Computed values

- monoclinic Cs₅AgSeS₂ [Cm]: DFT (PBE) average nearest-neighbor distance for selenium atoms 2.754 Å, average nearest-neighbor distance for sulfur atoms 2.528 Å
- Pd2Pt2GeSi3 [Pm], neutral Si interstitial, 32-atom cell, from the pure elements: DFT (PBE) formation energy 2.91 eV
- fcc La [Fm-3m]: PET-OMat-S (machine-learned potential) cell volume per atom 36.6 Å³/atom; vs observed: volume = 37.30 Å³/atom (diffraction)
- monoclinic TiNbGe₄ [C2], Mg_Ti, substituted fraction x = 1/5: DFT (PBE) N(E) within ~0.4 eV of EF 0.476 states/eV per atom
- rhombohedral InGaZnO₄ [R3m], (11-20) face, t_film = 6.6 Å: DFT (PBEsol) calculated minimum direct energy gap 1.744 eV; vs observed: bulk InGaZnO4 (R-3m): band gap = 3.27 eV (powder, optical gap)
- rhombohedral NbMoS₄ [R3m]: PBE+D3(BJ) N(E) within ~0.4 eV of EF 0.358 states/eV per atom
- Ga5PAs2Sb2 [R3m], (11-20) surface, 8.2 Å film: PW91 (remark: doubtful: it includes the strain energy of another functional's geometry) surface formation energy 0.44 J m-2
- hexagonal MoN [P6₃/mmc], V_N⁰, cell size N_atoms = 32: r2SCAN meta-GGA (remark: doubtful: the average over energy may be far from the value at the Fermi level itself, and can even change the other way) N(E) within ~0.4 eV of EF 0.401 states/eV per atom
- rock-salt CaSe, (110) face, t_film = 6.2 Å: PET-MAD-S 1.6 (machine-learned potential) surface formation energy 0.97 J m-2
- CaMnF4 [I4/mcm], In substituting for Ca, 1 in 4: DFT (PBE) total magnetic moment per cell 19 μ_B, maximum atom-resolved spin moment 4.115 μ_B
- monoclinic W₃S₄Se₂ [Cm]: PET-MAD-S 1.6+D3(BJ) (machine-learned potential) ΔEf -0.89 eV atom⁻¹
- trigonal CO₂ [P3₁21], Ga_C, substituted fraction x = 1/9: SevenNet-l3i5 (machine-learned potential) substitution energy E_sub -2.40 eV
- orthorhombic Hf₂TiN₃ [Immm], (010) face, t_film = 8.9 Å: PET-MAD-S 1.6 (machine-learned potential) surface formation energy 1.40 J m-2
- trigonal CdMn₃Te₄ [P-3m1], (10-10) face, t_film = 11.0 Å: r2SCAN meta-GGA (remark: not the ground state; doubtful: it includes the strain energy of another functional's geometry) surface formation energy 0.44 J m-2
- orthorhombic Ru₃Co [Imm2]: DFT (PBE) calculated energy gap 0.00 eV
- Al2GeSiO7 [Cm], (010) surface, 11.8 Å film: HSE06@PBE calculated energy gap 4.77 eV
- trigonal InAl₂P₃ [P3m1], (11-20) face, t_film = 8.0 Å: DFT-LDA calculated energy gap 1.37 eV
- trigonal In₂GaSb₃ [P3m1], (11-20) face, t_film = 9.0 Å: DFT (PBEsol) surface formation energy 0.44 J m-2
- orthorhombic Y₂FeCo₃B₄ [C222]: DFT (PBEsol) cell volume per atom 11.6 Å³/atom
- Sb2Te3 [R-3m], sheet, 3 layers: PBE+D3(BJ) E_vac − E_CBM 4.29 eV
- NiSi, (001)-oriented film, slab thickness of about 8 Å: DFT-LDA E_vac − EF 4.75 eV
- orthorhombic ordered W₀.₇₅Mo₀.₂₅Te₂ [Pmm2], Mo_W⁰ (site 2 of 3), supercell size: 24 atoms, reference: pure elements: PET-MAD-S 1.6 (machine-learned potential) (remark: doubtful: it includes the strain energy of another functional's geometry) formation energy -0.67 eV
- trigonal GaAlNP [P3m1], (11-20) face, t_film = 5.3 Å: HSE06 hybrid DFT calculated energy gap 1.99 eV
- hexagonal LiCaP [P-62m]: PET-MAD-S 1.6+D3(BJ) (machine-learned potential) ΔEf -1.23 eV atom⁻¹
- trigonal In₃PAs₂ [P3m1], (11-20) face, t_film = 4.3 Å: AM05 valence band maximum below the vacuum level 5.15 eV
- ferroelectric orthorhombic ZrO₂, (100) face, t_film = 10.4 Å: DFT-LDA surface formation energy 1.68 J m-2; vs observed: ZrO2 (amorphous): mean surface energy = 0.7 J/m² (surface enthalpy, derived from calorimetric data)
- B1 NaH, (001) face, t_film = 16.8 Å: rSCAN (remark: doubtful: it includes the strain energy of another functional's geometry) surface formation energy 0.24 J m-2
- Ge5SnN8 [Pm], neutral Ge vacancy (site 1 of 5), 28-atom cell: DFT-LDA calculated widest band gap in the vicinity of the Fermi level 0.705 eV, calculated ε(lowest unoccupied) − ε(highest occupied) 0.000 eV
- Ge, (001) face, 8.5 Å layer with hydrogen surface passivation: DFT (PBE) E_vac − E_CBM 3.55 eV
- trigonal ordered MgS₀.₇₅Te₀.₂₅ [P3m1], Sb_Te, substituted fraction x = 1/4: DFT (PBEsol) a 4.095 Å, c 13.68 Å, mean distance between the dopant and its 4 nearest neighbours 2.729 Å, relative variation of the volume per atom -0.328 %
- cubic ordered Na₀.₇₅Li₀.₂₅I [P-43m]: DFT (PBEsol) a 6.876 Å
- tetragonal Na₄H₃F [P4/mmm], (110) face, t_film = 7.1 Å: PBEsol+D3(BJ) calculated energy gap 3.47 eV